Ni$_8$CuRhAl$_{10}$ (space group I4/mmm), +3% biaxial strain in the (001) plane
functional: r2SCAN meta-GGA
a-axis length: 4.184 Å
unit cell dimension c: 28.06 Å
mass per unit volume: 6.125 g/cm^3
mean nearest-neighbor separation: 2.506 Å
shortest bond length from Ni to its first coordination sphere: 2.496 Å
first-shell Ni bond distance (max.): 2.515 Å

C10H10Cl2HgN6O2 (space group P-1), at 6 GPa
functional: r²SCAN+D3(BJ)
a-axis length: 3.460 Å
lattice constant b: 5.982 Å
unit cell dimension c: 14.03 Å
mass per unit volume: 3.106 g/cm^3
mean nearest-neighbor separation: 1.263 Å
shortest bond length from H to its first coordination sphere: 1.013 Å
lab value: C10H10Cl2HgN6O2 (P-1): a = 3.845, b = 6.417, c = 14.854 Å (single crystal, 298 K, single-crystal X-ray diffraction, on the paper's own axes)

Pb$_3$Sn$_3$S$_4$Se$_2$ (space group P3m1), -1% uniaxial strain along [11-20]
functional: r2SCAN meta-GGA
remark: doubtful: the cells may differ in a second way, such as a distortion that only some of them made, so their differences needn't come from the stated change
a-axis length: 4.266 Å
unit cell dimension c: 20.73 Å
mass per unit volume: 6.532 g/cm^3
mean nearest-neighbor separation: 2.836 Å
shortest bond length from Pb to its first coordination sphere: 2.872 Å
first-shell Pb bond distance (max.): 3.141 Å

Cd$_2$Hg$_2$ZnTe$_5$ (space group I$\bar{4}$m2)
functional: GGA-PBEsol
a-axis length: 4.541 Å
unit cell dimension c: 32.08 Å
mass per unit volume: 6.675 g/cm^3
mean nearest-neighbor separation: 2.765 Å